At the DFT (r2SCAN) level, MgGe(PO4)2 [C2/m] shows a net magnetic moment of 0.00 μB/atom.
At the r2SCAN+rVV10 level, the (100) surface of Ag3TaSe4 [P-43m] shows an ionization energy of 4.58 eV.
At the DFT (r2SCAN) level, Sc8N5 [R-3m] shows a product of λ and the phonons' mean square energy in r2SCAN, with any correction for spin-orbit coupling of 495 meV² and a logarithmic mean energy of the phonons that couple in r2SCAN, with any correction for spin-orbit coupling of 33.3 meV.
According to PBEsol, with HSE06's band energies, Be2Te3Zn [#9] has an acoustic phonons' share of the holes' resistance, to the nearest 5% of 15 %, a momentum relaxation time of holes of 63 fs, a hole mobility from full matrix elements, along the best axis of 290 cm²/(V s), a size of the Seebeck coefficient with 10¹⁸ holes per cm³, by that model of 400 μV/K, a holes' density-of-states mass on HSE06's bands of 0.58 mₑ and a weighted hole mobility of 120 cm²/(V s).
According to DFT (r2SCAN), Ga2MgN4Si [#121] has a lattice thermal conductivity along a at 300 K by the Boltzmann equation in r2SCAN of 88.93 W/(m K), a lattice thermal conductivity along b at 300 K by the Boltzmann equation in r2SCAN of 88.93 W/(m K), a lattice thermal conductivity along c at 300 K by the Boltzmann equation in r2SCAN of 80.91 W/(m K), a free path beyond which half of the heat is carried at 300 K by the Boltzmann equation in r2SCAN of 296.4 nm, a mean lattice thermal conductivity with one isotope of each element at 300 K by the Boltzmann equation in r2SCAN of 92.17 W/(m K) and a share of the heat-carrying phonons' scattering that is by four-phonon collisions at 300 K by the Boltzmann equation in r2SCAN of 2.0 %.
According to a photodiode's simulation (drift-diffusion, with HSE06's gap and AMSET on r2SCAN's bands), Ba2O3Pb [#2] (remark: for evenly absorbed light, since the calculation absorbs none) has a photodiode bandwidth of 0.25 GHz and a saturation current density of 70.6 A/cm².
According to hybrid DFT (HSE06), Se4SnZr [#164] has a calculated least direct gap of 1.56 eV.
According to Boltzmann equation in r2SCAN+U, calcite-type vanadium borate has a share of the lattice thermal conductivity that is tunnelling between modes at 300 K by the Boltzmann equation in r2SCAN+U of 1.00 % and a mean width of the phonons, as a share of their frequency, in r2SCAN+U at 300 K of 0.6 %.
At the DFT (r2SCAN) level, BiCaLaO6Sr [#7] shows a density of 6.37 g/cm³, an energy above competing phases of -24 meV/atom and a cohesive energy of 5.36 eV/atom.
According to hybrid DFT (HSE06), Föppl-structure lithium peroxide has a calculated band gap of 4.69 eV. Measurements on it find an optical gap of 3.0 eV (powder, 295 K, UV/Vis diffuse reflectance).
At the DFT (r2SCAN) level, Mg2V2O7 [P-1] shows a shear modulus of 44 GPa and a Young's modulus of 113 GPa.
According to DFT (r2SCAN), the (110) surface of Lu2Si2O7 [C2/m] has a surface energy of 1.16 J/m2.